First-principles data

crystal; space group; case; functional; remark; highest spin magnetic moment among all atomic sites [μ_B]; experimental value
CoCl2; P-3m1; -; LDA; -; 2.378; CoCl2 (R-3m): ordered moment 3 μB (for Co, neutron diffraction)
La₂RuAlO₆; #123; -; PBE; doubtful; 0.318; -
beta-H₂NiO₂; -; 2 GPa; rSCAN; -; 1.656; H2NiO2 (beta, brucite type, P-3m1) at ambient pressure: ordered moment 2 μB (powder, for Ni, neutron diffraction)
Mn2HgTe3; I-4m2; spins ferromagnetic; r2SCAN; -; 4.444; -
manganese(II) telluride; #225; opposite spins on successive (111) layers; HSE06; -; 4.367; MnTe (NiAs type, P63/mmc): ordered moment 5 μB (for Mn)
BaNi2Ga9; P6/mmm; -; PBE; -; 0.000; -
Eu₃La₃Ga₂O₁₀; #42; -; r2SCAN; -; 6.622; -
GaFeO₃; #155; (11-20)-plane biaxial strain: -2.4%; optB88-vdW; not the ground state; 4.040; unstrained GaFeO3 (Pna21): ordered moment 3.9 μB (for Fe, Fe1 site)